First-principles data

Task: estimate the Boltzmann equation in the hybrid HSE06 result for Mg$_3$ZnO$_4$ (Pm-3m).
Answer: off-diagonal share of the lattice thermal conductivity at room temperature in an HSE06 BTE calculation 2.93 %, ratio of largest to smallest principal lattice thermal conductivity at room temperature from the phonon Boltzmann equation at the HSE06 level 1.00, lattice contribution to the thermal conductivity at room temperature, minimized over direction (Boltzmann equation, HSE06 hybrid functional) 22.13 W m⁻¹ K⁻¹, average phonon linewidth-to-frequency ratio at room temperature from the Boltzmann transport equation with HSE06 1.60 %, orientationally averaged κ$_{ph}$ at room temperature from the BTE with HSE06 force constants 22.13 W m⁻¹ K⁻¹ and κ$_l$,avg (HSE06, T = 300 K, grain size 20 nm) 6.96 W m⁻¹ K⁻¹

Task: estimate the r²SCAN+rVV10 result for the (10-17) surface of Pd3Ge4 (R-3m).
Answer: E$_{vac}$ − E$_F$ 4.74 eV

Q: What does DFT (r2SCAN) give for Al$_5$Sb$_3$Te$_3$ (Pmm2)?
A: The ε(0) is 10.4.

Q: What does r²SCAN+rVV10 give for Li$_2$MgH$_4$ (Cmmm)?
A: The ΔE$_f$ is -0.35 eV atom⁻¹.

Q: What does r²SCAN+U give for Fe$_2$Al$_2$Sb$_2$O$_9$ (Pbam)?
A: The bulk modulus B is 105 GPa.

Task: estimate the r²SCAN+rVV10 result for hexagonal K$_3$Bi (P6$_3$/mmc).
Answer: calculated density 3.07 g/cm^3, ΔE vs. competing phases -108 meV per atom and cohesive energy per atom 1.84 eV atom⁻¹
Experimentally, it has a density of 2.98 g/cm³.

Q: What does r²SCANh give for GaAsO$_4$ (C222$_1$)?
A: The volume per atom is 14.9 A^3/atom.
Measurements on GaAsO4 (P3121) find a volume of 13.61 Å³/atom (173 K, diffraction).

Task: estimate the r²SCANh result for pseudobrookite-type Sc$_2$TiO$_5$.
Answer: ΔE$_f$ -3.70 eV atom⁻¹